phi-In₂Ag by DFT (PBE) -> volume 23.4 Å³ per atom; vs experimental value: volume = 22.17 Å³/atom (diffraction)
rock-salt YSe [Fm-3m] by r2SCAN+rVV10 -> volume 23.6 Å³ per atom; vs experimental value: volume = 23.19 Å³/atom (diffraction)
BN: monolayer hexagonal BN with 1 O added, and 2 B and 1 N removed, structure 1b555c by PBEsol -> energy from the start -0.61 eV
AlGaAs₂/GaAs (cation first, ε = −0.7% in GaAs) by DFT (PBEsol) -> size of the barrier's strain 0.831 %